With DFT-r2SCAN, we obtain for hexagonal BaCaPt₄ (P6/mmm) a volume of 23.5 Å³/atom.
With DFT-HSE06, we obtain for tetragonal Zn₂OSe (I4̄2d) a volume of 16.6 Å³/atom.
Calculations on cubic Co₄Be₁₇Al₃ (P4̄3m) with DFT-r2SCAN yield a volume of 8.6 Å³/atom.
With r2SCAN+rVV10, we obtain for rhombohedral La₂BiTe (R3̄m) a volume of 35.1 Å³/atom.
Calculations on Zn5O8H8Br6 (P-1) with r2SCAN+rVV10 yield a volume of 14.3 Å³/atom.
Calculations on tetragonal AcTa₂O₆ (P4/mmm) with r2SCAN+rVV10 yield a volume of 14.2 Å³/atom.
With DFT-r2SCAN, we obtain for monoclinic TlAcO₃ (P2₁/m) a volume of 19.5 Å³/atom.
Calculations on trigonal HfNb₃C₄ (P3̄m1) with DFT-PBEsol yield a volume of 11.3 Å³/atom.
With DFT-r2SCAN, we obtain for hexagonal ErWB₄ (P6/mmm) a volume of 9.8 Å³/atom.
With r2SCAN+U, we obtain for monoclinic Mo₂P₂O₁₁ (Cm) a volume of 13.4 Å³/atom. As measured, Mo2P2O11 (Pnma) has a volume of 13.79 Å³/atom (diffraction).
With DFT-r2SCAN, we obtain for orthorhombic TaMn₂B₄ (Immm) a volume of 8.8 Å³/atom.
With DFT-r2SCAN, we obtain for MgAuGa (Pnma) a volume of 18.0 Å³/atom. Experiment gives MgAuGa (P-62m) a volume of 17.62 Å³/atom (296 K, diffraction).
Calculations on tetragonal BaPt₂B₂ (I4/mmm) with DFT (LDA) yield a volume of 16.8 Å³/atom.
With DFT-r2SCAN, we obtain for tetragonal Ra₂BiO₄ (I4/mmm) a volume of 19.3 Å³/atom.
Calculations on cubic Cs₂Pb₂O₃ (I2₁3) with DFT-HSE06 yield a volume of 27.6 Å³/atom.
With DFT-r2SCAN, we obtain for hexagonal Sn₂GeSi (P6₃mc) a volume of 28.0 Å³/atom.
Calculations on triclinic PbPt₂O₄ (P1̄) with r2SCAN+rVV10 yield a volume of 13.1 Å³/atom.
With r2SCAN+rVV10, we obtain for monoclinic ErCl₃ (erbium chloride) (C2/m) a volume of 31.8 Å³/atom.
With r2SCAN+rVV10, we obtain for tetragonal TlSn₂Sb (P4/mmm) a volume of 27.8 Å³/atom.
With DFT-r2SCAN, we obtain for D022 TaNi₃ (I4/mmm) a volume of 12.0 Å³/atom. In the lab, it shows a volume of 12.26 Å³/atom (diffraction).
Calculations on Zr4TiSnO12 (P21) with DFT-r2SCAN yield a volume of 11.6 Å³/atom.
With DFT-r2SCAN, we obtain for orthorhombic Ta₂Cr₄Si₅ (Ibam) a volume of 13.0 Å³/atom.
Calculations on hexagonal TaNbC₂ (P6₃/mmc) with DFT-r2SCAN yield a volume of 11.2 Å³/atom.
With DFT-HSE06, we obtain for tetragonal Pb₂ZrTiO₆ (PZT 50/50) (I4mm) a volume of 13.6 Å³/atom.